[GGA-PBEsol] TiWAl6 (Cmmm), neutral Ti vacancy, 32-atom cell, from the pure elements: defect formation energy = 2.28 eV
[GGA-PBE] ordered Hf0.5Zr0.5O2 (Pc, No. 7): shortest distance between two atoms = 2.038 Å
[LAK] Ag2CO3 (P21/m, No. 11), (001) surface, film 10.0 angstroms in thickness: ionization potential = 6.38 eV
[DFT-LDA] Al2BInSb4 (R3m, No. 160) (remark: doubtful): density of states within about 0.4 eV of the Fermi level = 0.085 states/eV per atom
[MACE-MPA-0 (machine-learned potential)] yttrium scandium indium nitride YScIn2N4 (R-3m, No. 166): volume = 13.1 Å³ per atom
[GGA-PBEsol] ordered Si2.5Ge1.5C (Imm2, No. 44), (100) surface, film 3.5 angstroms in thickness: surface energy = 0.90 J/m²
[WC] MoSe2Te4W2, sheet: electron affinity = 3.81 eV
[revPBE+D3(BJ)] barium magnesium indium germanide Ba2MgInGe2 (Pmm2, No. 25): density of states within about 0.4 eV of the Fermi level = 0.464 states/eV per atom
[SevenNet-l3i5 (machine-learned potential)] O3SZr2 (Pmn21, No. 31): elastic Debye temperature = 420.1 K
[DFT-LDA] NiRh2Te4 (Cm) (remark: doubtful: it includes the strain energy of another functional's geometry): energy of mixing from Rh3Te4 and Ni3Te4 in the C2/m structure = 0.941 meV/atom
[GGA-PBE] wurtzite-derived N2SiZn, Al_Si center, substitution level 1/8 (remark: doubtful: the moment doesn't fit the electron count, so bands are partly filled on this k-mesh): net spin moment of the cell = 0.856 μB, largest spin moment on one atom = 0.063 μB
[revPBE] ordered Hf0.5Ti0.5Si (P21/m, No. 11), Nb_Hf center, substitution level 1/8: density of states within about 0.4 eV of the Fermi level = 0.375 states/eV per atom
[SevenNet-l3i5 (machine-learned potential)] NdTaO4 (P2/c): volume = 13.5 Å³ per atom [expt.: NdTaO4 (C2/c): volume = 13.06 Å³/atom (diffraction)]
[PBE+D3(BJ)] MoS3SeW (P3m1, No. 156): lattice constant a = 3.182 Å, lattice constant c = 24.52 Å
[rSCAN] h-MgO (P63/mmc, No. 194), (10-10) surface, film 18.3 angstroms in thickness: ionization potential = 5.58 eV [expt.: MgO (Fm-3m): ionisation energy = 6.7 eV (MIES)]
[HSE06@PBE] cotunnite-type Cl2Sn, Sb_Sn center, substitution level 1/8: computed widest gap near the Fermi level = 1.651 eV, computed gap between filled and empty levels = 1.496 eV, net spin moment of the cell = 1 μB, largest spin moment on one atom = 0.314 μB [expt.: undoped Cl2Sn (Pnma): band gap = 3.9 eV (300 K, diffuse reflectance)]